## Pt<sub>3</sub>PdSi<sub>4</sub> (Pm, #6)
r²SCAN results
plasma frequency: 4.79 eV
rms Fermi velocity ⟨v_F²⟩^(1/2): 7.49 ×10⁵ m/s
ρλ: 16.8 ×10⁻¹⁶ Ω m²
lowest free-carrier plasma energy: 4.24 eV
largest principal value of ω<sub>p</sub>: 5.18 eV
best-axis ρλ: 14.1 ×10⁻¹⁶ Ω m²

## Pt<sub>3</sub>YB (P4mm, #99)
r²SCAN results
free-carrier plasma energy without interband screening: 4.25 eV
smallest eigenvalue of the unscreened plasma frequency tensor: 4.09 eV
energy of the lowest plasmon mode: 13.42 eV
localized surface plasmon resonance quality factor −ε<sub>1</sub>/ε<sub>2</sub> at 633 nm: 0.02
absorptance averaged over the solar spectrum in the opaque limit: 40 %
luminous transmittance of a 10 nm thick film: 15 %

## Cs3RbTe2 (P-4m2)
r2SCAN+rVV10 results
E<sub>hull</sub>: 34 meV per atom
crystal binding energy relative to isolated atoms: 2.58 eV per atom
theoretical density: 3.64 g/cc
formation energy per atom including spin-orbit coupling: -1.216 eV per atom

## CoV2O6 (C2/c)
r2SCAN+U results
magnetic polarization J: 0.29 T
measured: CoV2O6 (P-1): saturation moment per atom = 0.3556 μB (single crystal, in a saturating field, magnetisation)

## InSr<sub>2</sub>LiBr<sub>6</sub> (R3, #146)
r2SCAN + spin-orbit coupling results
valence-band spin splitting: 17 meV
CB spin splitting: 0.00 meV
spin-splitting coefficient α for conduction electrons: 0.06 eV Å

## La2MnCuAs2O2 (P-4m2)
r²SCAN results
calculated E<sub>g</sub>: 0.0 eV

## Pt<sub>2</sub>PdCoO<sub>6</sub> (Cmmm, #65)
r2SCAN+U results
mean Bader atomic volume of cobalt: 9.8 Å3
mean Bader atomic volume of palladium: 15.3 Å3
mean Bader atomic volume of platinum: 13.1 Å3
mean Bader atomic volume of oxygen: 10.0 Å3

## BePt<sub>2</sub>Fe (P4/mmm, #123)
r²SCAN results
mean Bader charge on iron atoms: 0.79 e
mean Bader charge on platinum atoms: -1.21 e
mean Bader charge on beryllium atoms: 1.63 e